HgTcF6 [P4/m] / DFT-r2SCAN / average volume per atom 17.9 Å³ per atom
Y2Pd3Si2 [Pbam] / DFT-r2SCAN / average volume per atom 17.9 Å³ per atom
MnCo4P [P4/nmm] / DFT-r2SCAN / average volume per atom 10.9 Å³ per atom
CsNaMn2As2 [P4mm] / DFT-r2SCAN / average volume per atom 26.9 Å³ per atom
A-La2O3 / DFT-PBEsol / average volume per atom 16.0 Å³ per atom; vs measured: La2O3 (Ia-3): volume 18.62 Å³/atom (diffraction)
LiAuSe4 [P2_1/m] / r²SCAN+rVV10 / average volume per atom 23.2 Å³ per atom
LiLuGe [P6_3mc] / DFT-r2SCAN / average volume per atom 18.6 Å³ per atom
LaWN3 [Cmcm] / DFT-r2SCAN / average volume per atom 16.9 Å³ per atom
RbOH [Cmc2_1] / r²SCAN+rVV10 / average volume per atom 15.2 Å³ per atom
Y2NI2F [Pccm] / vdW-DF3-opt2 / average volume per atom 23.9 Å³ per atom
KCu5S4 [P-4m2] / DFT-PBEsol / average volume per atom 16.7 Å³ per atom
K5Ni2F12 [P4/m] / r²SCAN+U / average volume per atom 15.4 Å³ per atom
WB [Pnma] / DFT-PBE / average volume per atom 10.5 Å³ per atom; vs measured: WB (I41/amd): volume 10.27 Å³/atom (diffraction)
La4NiMn3O12 [P-1] / r²SCAN+rVV10 / average volume per atom 11.6 Å³ per atom
Na4WO5 [P-1] / DFT-PBE / average volume per atom 12.4 Å³ per atom
Li5InO4 [C2/m] / DFT-r2SCAN / average volume per atom 9.1 Å³ per atom